Calculated properties

Q: What does DFT-r2SCAN give for tetragonal Ge$_{2}$Ni$_{2}$ScV (#115)?
A: The formation energy is -0.59 eV/atom.

Q: What does G0W0@r²SCAN give for MgBeSiO4 (I-4) (start: r²SCAN)?
A: The lowest direct QP gap from one-shot GW starting from r2SCAN is 9.11 eV and the G₀W₀/r²SCAN gap difference E$_{g}$(direct) − E$_{g}$(fundamental) is 0.42 eV.

Q: What does AFQMC on cohesion (against r²SCAN) give for rosiaite (O$_{6}$PbSb$_{2}$)?
A: The auxiliary-field quantum Monte Carlo correction to the cohesive energy is 0.03 eV/atom.

Task: estimate the r²SCAN+U result for monoclinic CoF$_{5}$LiNi (#15).
Answer: density 3.58 g/cm³ and energy above the convex hull of competing phases 87 meV/atom

Q: What does DFT-r2SCAN give for cubic Be$_{4}$MoV (#216)?
A: The formation energy is -0.29 eV/atom.

Task: estimate the r²SCAN+rVV10 result for orthorhombic CaHfO$_{3}$ (#63).
Answer: net magnetic moment μ 0.00 Bohr magnetons per atom

Task: estimate the DFT-r2SCAN result for TiNiSi (P-62m).
Answer: V/N 12.9 Å^3/atom
When TiNiSi (Pnma) is measured, the volume is 13.19 Å³/atom (diffraction).

Q: What does DFT-r2SCAN give for NiSeO3 (Pnma)?
A: The net magnetic moment μ is 0.00 Bohr magnetons per atom.

Task: estimate the r²SCAN+U result for monoclinic BaCo$_{4}$O$_{12}$Ra$_{3}$ (#8).
Answer: net magnetic moment μ 0.10 Bohr magnetons per atom

Task: estimate the DFT-r2SCAN result for EuN₂O₂Si₂ (No. 36) (remark: the magnetic order is undecided).
Answer: maximum atomic magnetic moment μ$_{max}$ 6.81 Bohr magnetons, magnetisation μ$_{0M}$ 0.95 T and min(E$_{non}$-FM) − E$_{FM}$ 0.0 meV per magnetic atom

Task: estimate the r²SCAN+rVV10 result for orthorhombic F$_{3}$Sc (#65).
Answer: shear elastic modulus 15.3 GPa and Young modulus 38 GPa

Q: What does DFT-r2SCAN give for BaSr6Pd (I4/m)?
A: The density is 3.26 g/cm³, the atomisation energy per atom is 2.25 eV/atom and the D(E$_{F}$) is 0.88 per eV per atom.

Q: What does PBE linear response, Monte Carlo give for tetragonal BBeFe$_{4}$ (#124) (transition: Curie)?
A: The T$_{C}$ from linear-response J$_{ij}$ is 944 K.

Q: What does r²SCAN+U+rVV10 give for monoclinic Cl$_{6}$MoW (#5)?
A: The V/N is 24.2 Å^3/atom.

Q: What does HSEsol give for KScP2S7 (C2)?
A: The calculated energy gap is 3.12 eV.

Task: estimate the the learned potential PET-MAD, at its own relaxed structure and not DFT's result for tetragonal BiNbO$_{4}$ (#141).
Answer: MLFF-relaxed volume 15.63 Å^3/atom, formation energy after relaxation with a machine-learned potential only -2.182 eV/atom and energy above hull (E$_{hull}$) from relaxation with only a machine learning interatomic potential 121 meV/atom

Q: What does DFT-HSE06 give for LiMgF3 (R3c)?
A: The calculated direct band gap is 10.02 eV, the density is 2.93 g/cm³ and the energy above the convex hull of competing phases is 10 meV/atom.

Q: What does DFT-r2SCAN give for orthorhombic CClNNi (#71)?
A: The maximum atomic magnetic moment μ$_{max}$ is 1.52 Bohr magnetons, the magnetisation μ$_{0M}$ is 0.00 T and the min(E$_{non}$-FM) − E$_{FM}$ is -41 meV per magnetic atom.

Task: estimate the r²SCAN+rVV10 result for rhombohedral Ac$_{3}$AsRb$_{2}$S$_{4}$ (#166).
Answer: formation energy -2.10 eV/atom

Task: estimate the DFT-r2SCAN result for Ca3Mn2NiSi3 (P4/nmm).
Answer: density 3.46 g/cm³, energy above the convex hull of competing phases 10 meV/atom, atomisation energy per atom 4.02 eV/atom and D(E$_{F}$) 0.34 per eV per atom

Q: What does DFT-r2SCAN give for Mn4O(CN2)3 (C2)?
A: The net magnetic moment μ is 0.00 Bohr magnetons per atom.

Task: estimate the r²SCAN+rVV10 result for rhombohedral CsF$_{6}$V (#148).
Answer: V/N 16.1 Å^3/atom

Q: What does DFT-r2SCAN give for monoclinic Ba$_{4}$Fe$_{4}$O$_{11}$ (#12)?
A: The maximum atomic magnetic moment μ$_{max}$ is 3.64 Bohr magnetons, the magnetisation μ$_{0M}$ is 0.00 T and the min(E$_{non}$-FM) − E$_{FM}$ is -142.1 meV per magnetic atom.

Task: estimate the r²SCAN+rVV10 result for triclinic MoO$_{3}$ (#2) (nonmagnetic calculation).
Answer: density 4.44 g/cm³ and atomisation energy per atom 5.68 eV/atom
Experimentally, MoO3 (Pnma) has a density of 4.69 g/cm³ (298 K). Experimentally, MoO3 (orthorhombic, Pnma) has a cohesive energy of 2136 kJ/mol (atomization energy at 0 K).

Task: estimate the r²SCAN+U+rVV10 result for CdI2-type Cl$_{2}$Ti.
Answer: V/N 22.9 Å^3/atom

Task: estimate the DFT-r2SCAN result for hexagonal In$_{2}$Pd$_{3}$Rh$_{3}$Si (#189).
Answer: V/N 15.4 Å^3/atom

Task: estimate the HSEsol result for tetragonal AgCl$_{2}$Cs.
Answer: V/N 30.5 Å^3/atom
In the lab, AgCl2Cs (Cmcm) shows a volume of 29.84 Å³/atom (diffraction).

Task: estimate the DFT-r2SCAN result for ScFe3B2 (P6/mmm).
Answer: formation energy -0.29 eV/atom

Task: estimate the a fit to the RPA's screening (on r²SCAN's bands) result for tetragonal Br$_{4}$CaCs$_{2}$ (#139).
Answer: reciprocal screening length 1.17 Å⁻¹

Task: estimate the PBE0 result for rhombohedral BeF$_{2}$Li$_{2}$O (#160).
Answer: formation energy -2.98 eV/atom

Q: What does DFT-r2SCAN give for orthorhombic Ca$_{2}$O$_{6}$SbV (#36)?
A: The formation energy is -2.72 eV/atom.

Task: estimate the DFT-PBE result for SrPb (Cmcm).
Answer: formation energy -0.55 eV/atom